Computed values

| Compound | Symmetry | System | lab value | Method | Remark | Result |
|---|---|---|---|---|---|---|
| HfP2S6 | Fdd2 | +1% biaxial strain in the (001) plane | - | TPSS | doubtful | CBM effective mass 1.75 mₑ |
| V6Na2O15 | Cm | - | - | PBE+U | - | net magnetic moment μ 0.1 μB/atom |
| Rh2VTa | P4/mmm | - | - | GGA-PBEsol | - | E_f -0.4 eV atom⁻¹ |
| VZrHf2 | Imm2 | -1% biaxial strain in the (001) plane | - | GGA-PBEsol | - | N(E) within ~0.2 eV of E_F 1.331 states/eV per atom; mean Fermi speed 2.297 10⁵ m/s; spin polarisation of the electronic states near the Fermi level -30.84 %; largest local spin magnetic moment μ_spin 1.646 μB |
| delafossite CuGaO2 | R-3m | - | CuGaO2 (Pna21): optical gap = 1.47 eV (at an unstated temperature, by diffuse reflectance, on a powder) | HSE | - | calculated minimum direct band gap 3.826 eV |
| cadmium sulphide (CdS) | P6_3mc | - | - | GGA-PBE | - | minimum optical phonon frequency ω_min at the Γ point (imaginary modes negative) 34.63 1/cm |
| W3N8 | Cmmm | - | - | DFT-LDA | - | calculated band gap 0.0 eV |
| wurtzite AlN | P63mc | -3% uniaxial strain along [11-20] | unstrained AlN (P63mc): a = 3.112, c = 4.982 Å (300 K); unstrained AlN (wurtzite, P63mc): density = 3.26 g/cm³ (300 K) | GGA-PBE | - | lattice parameter along the a axis 3.125 Å; lattice parameter c 5.044 Å; density 3.255 g/cc; mean distance to the closest neighbouring atom 1.885 Å; shortest center-to-vertex distance in the N coordination polyhedron 1.885 Å; maximum first-shell bond length around nitrogen 1.910 Å |
| ordered Sb0.5P1.5Al | P3m1 | - | - | GGA-PBEsol | - | E_f -0.2 eV atom⁻¹ |
| manganese(II) telluride (MnTe) | Fm-3m | +1.5% biaxial strain in the (111) plane, other dimensions held | unstrained MnTe (NiAs type, P63/mmc): ordered moment = 5 μB (for Mn) | RPBE | not the ground state | density of states at the Fermi energy 0.469 states/eV per atom; mean Fermi speed 4.860 10⁵ m/s; spin polarisation of the electronic states near the Fermi level 16.63 %; largest local spin magnetic moment μ_spin 4.458 μB; elastic strain energy 2.988 meV atom⁻¹; ⟨σ_∥⟩ (tension positive) 1.341 GPa |
| FeCu3Si4 | R3 | - | - | PET-MAD-S 1.6 (machine-learned potential) | - | average volume per atom 12 Å3/atom |
| NbAlPb2O6 | Pmm2 | +1.5% biaxial strain in the (001) plane, other dimensions held | - | HSE06@PBE | - | calculated band gap 2.7 eV |
| Pd3Co5 | Pm | +1% biaxial strain in the (100) plane | - | MEAM (force field) | - | average volume per atom 13 Å3/atom |
| ordered ZnS0.5Se0.5 | P3m1 | -1.2% biaxial strain in the (0001) plane | - | DFT-LDA | - | average volume per atom 20 Å3/atom |
| Al2B3N5 | R3m | -1.5% uniaxial strain along [0001] | - | SevenNet-0 (machine-learned potential) | - | elastic strain energy 3.477 meV atom⁻¹; longitudinal stress in uniaxial tension (+) or compression (−) -9.607 GPa |
| Hg2CdS3 | Cm | - | - | PBEsol+D3 | doubtful: the gap is so narrow that the bands may be crossed or inverted | calculated minimum direct band gap 0.130 eV |
| vanadium disulfide (VS2) | - | nanosheet, +3% uniaxial strain in its plane, at right angles to a shortest lattice vector, other dimensions held | - | revPBE | - | N(E) within ~0.2 eV of E_F 0.874 states/eV per atom; uniaxial stress (tension positive) 2.380 N/m |
| ScInO3 | R3c | - | - | DFT-LDA | - | incompressibility 189 GPa |
| ReO3-type molybdenum(VI) oxide | Pm-3m | - | MoO3 (Pnma): volume = 12.69 Å³/atom (diffraction) | BLYP+U | - | average volume per atom 14 Å3/atom |
| beta-Si3N4 | P63/m | started as P63/m | - | revPBE | doubtful: it includes the strain energy of another functional's geometry | total energy with respect to the P31c structure 1.24 meV atom⁻¹ |
| ThCN | C2/m | -1% biaxial strain in the (100) plane | - | r²SCAN+SOC | - | calculated minimum direct band gap 1.987 eV |
| GeC | P63/mmc | - | - | r²SCAN+D3(BJ) | - | E_f 0.8 eV atom⁻¹ |
| Ni5CoO6 | P-3m1 | +1.2% biaxial strain in the (0001) plane | - | PET-OMat-S (machine-learned potential) | - | average volume per atom 10 Å3/atom |
| SnWO4 | Cmmm | - | SnWO4 (phase not stated): formation enthalpy = -1163 kJ/mol (298 K) | GGA-PBEsol | - | E_f -1.7 eV atom⁻¹ |